DFT results

Calculations on Cr₃IrN (Pm-3m, no. 221) with DFT-r2SCAN (remark: doubtful: the cells may be in different spin or electronic states, so their differences needn't come from the stated change) yield a volume per atom of 10.9 Å³/atom. Calculations on In₃GaTe₄ (R3m, no. 160) with rVV10 yield a volume per atom of 35.7 Å³/atom. Experiment gives unstrained PtS (P42/mmc) a volume of 18.36 Å³/atom (diffraction). Calculations on PtS (P42/mmc) (-2.4% biaxial strain in the (110) plane) with PET-OMat-S (machine-learned potential) yield a volume per atom of 18.9 Å³/atom. With PBEsol+D3, we obtain for Rb₃SbF₆ (R3, no. 146) a volume per atom of 20.4 Å³/atom. Calculations on MgSnO₂ (I4mm, no. 107) (+0.5% equibiaxial strain in (100)) with HSE06+D3 yield a volume per atom of 16.7 Å³/atom. Calculations on Ag₂CuSbTe₄ (I-42m, no. 121) with r2SCAN+SOC yield a volume per atom of 31.4 Å³/atom. With DFT-r2SCAN, we obtain for CdSiN₂ (I-42d, no. 122) a volume per atom of 11.8 Å³/atom. With DFT-HSE06, we obtain for CaFeCoSi₂ (I-4m2, no. 119) a volume per atom of 14.9 Å³/atom. With DFT-HSE06, we obtain for Zr₂InGa (P4/mmm, no. 123) a volume per atom of 20.2 Å³/atom. Calculations on WNbC₂ (Pmm2, no. 25) with MACE-MPA-0 (machine-learned potential) yield a volume per atom of 10.9 Å³/atom. Calculations on TiWS₂Te₂ (P-6m2, no. 187) (ε_[11-20] = +1%, uniaxial) with optB88-vdW yield a volume per atom of 22.4 Å³/atom. With DFT-HSE06, we obtain for KRuF₆ (R-3, no. 148) a volume per atom of 22.5 Å³/atom. With AM05, we obtain for BaCaH₂O₂At₂ (Cm, no. 8) a volume per atom of 25.3 Å³/atom. In the lab, CsPbI3 (Pnma) shows a volume of 47.46 Å³/atom (295 K, diffraction). Calculations on CsPbI₃ (R-3c, no. 167) with DFT-r2SCAN yield a volume per atom of 49.7 Å³/atom. With DFT-PBEsol, we obtain for KGaAsH (P3m1, no. 156) a volume per atom of 20.8 Å³/atom. With DFT-PBEsol, we obtain for SiSn (Imm2, no. 44) (ε_[001] = -3%, uniaxial) a volume per atom of 27.9 Å³/atom. With DFT-PBEsol, we obtain for Mg₂Zn₃Te₅ (I-4m2, no. 119) (ε_[110] = -0.75%, uniaxial) a volume per atom of 30.0 Å³/atom. Calculations on Mg3ZnN (Pm-3m) with mBEEF yield a volume per atom of 15.3 Å³/atom. With PET-OMAD-S (machine-learned potential), we obtain for Cu₄SnTe₄ (I-42m, no. 121) a volume per atom of 24.1 Å³/atom. Calculations on KLaPbF₆ (P3, no. 143) with DFT-PBEsol yield a volume per atom of 15.3 Å³/atom. In experiments on GdCu2In (Fm-3m), the volume is 18.32 Å³/atom (diffraction). Calculations on Heusler GdCu₂In with DFT-r2SCAN yield a volume per atom of 18.3 Å³/atom. Calculations on CuAlSnTe₄ (I-4, no. 82) with DFT-PBEsol yield a volume per atom of 30.3 Å³/atom. With PET-OMat-S (machine-learned potential), we obtain for SrPdGa₃ (I4mm, no. 107) a volume per atom of 21.2 Å³/atom. With DFT-PBEsol, we obtain for alpha-Zn₃V₂O₈ a volume per atom of 11.0 Å³/atom.